Crystal  Symmetry  System  Functional  Remark  K0 [GPa]  experimental value
orthorhombic TiZrRb4P4  I222  -  r2SCAN meta-GGA  -  24  -
tetragonal TiLa2N2Se2  I4/mmm  -  PET-OMat-S+D3(BJ) (machine-learned potential)  -  103  -
PbHfSe3  Pm-3m  -  DFT (PBEsol)  -  72  -
triclinic C6H14N2O10  P-1  -  rVV10  -  22  -
orthorhombic LiPdSr2As2  Pmmn  -  MACE-MPA-0 (machine-learned potential)  -  49  -
trigonal Al2NiCo2Ru  P3m1  -  r2SCAN meta-GGA  doubtful  196  -
FeCo4In5  P4/mmm  -  PET-OMat-S (machine-learned potential)  -  103  -
CsCl-type RhFe  -  -  DFT-LDA  -  218  -
rhombohedral Zn2IrMgO6  R3  -  MACE-MPA-0 (machine-learned potential)  -  138  -
Ta4Sb2AsP  P-3m1  -  r2SCAN meta-GGA  -  146  -
rhombohedral SnPb4Se4Te  R3m  -  PET-OMAD-S (machine-learned potential)  -  47  -
Ti  Fm-3m  -  PET-OMat-S (machine-learned potential)  -  85  Ti (α, P63/mmc): bulk modulus 108.4 GPa
tetragonal ReCuO4  I41cd  -  PBE0  -  35  bulk modulus 26 GPa (295 K, synchrotron X-ray diffraction in a diamond anvil cell with helium)
trigonal Sn2TaSc3  P-3m1  -  r2SCAN meta-GGA  -  94  -
monoclinic W2V2C3  C2/m  -  PET-OMat-S (machine-learned potential)  -  276  -
InAlPAs  P3m1  -  DFT (PBEsol)  -  69  -
Ga3Se2S  P3m1  at 3 GPa  rev-vdW-DF2  -  52  -
tetragonal PdU2C2  I4/mmm  -  MACE-MPA-0 (machine-learned potential)  -  154  -
Co2PtNi3  P3m1  -  MACE-MPA-0 (machine-learned potential)  -  206  -
SrZnGe2O6  R-3  -  DFT (PBEsol)  -  112  -
cubic NiIr7  Fm-3m  -  DFT (PBEsol)  -  364  -
rhombohedral ZnHg2BeTe4  R3m  -  DFT (PBEsol)  -  46  -
rhombohedral Cr3Cu2SbS8  R-3m  -  SevenNet-0 (machine-learned potential)  -  73  -
SnTeS4  P2/m  -  r²SCAN+D3(BJ)  -  33  -
orthorhombic Ba2GeO4  Ama2  -  rigid-ion Morse (force field)  -  52  -
orthorhombic Co2Pt3  Cmmm  -  PET-OMat-S (machine-learned potential)  -  206  -
W5SiN6  P3m1  -  r2SCAN meta-GGA  -  310  -
tetragonal Hg4S3Se  P-4m2  -  DFT (PBEsol)  -  58  -
hexagonal Al23Ta4  P63/mmc  -  SevenNet-0 (machine-learned potential)  -  95  -
tetragonal GaAgS2  P-4m2  lattice fixed to that of AgGaSe2  PET-OMat-S (machine-learned potential)  -  26  unstrained GaAgS2 (chalcopyrite, I-42d): bulk modulus 67 GPa
tetragonal Ni4Co4Mn  I4/mmm  -  r2SCAN meta-GGA  -  199  -
BaZn2  Imma  -  r2SCAN meta-GGA  -  31  -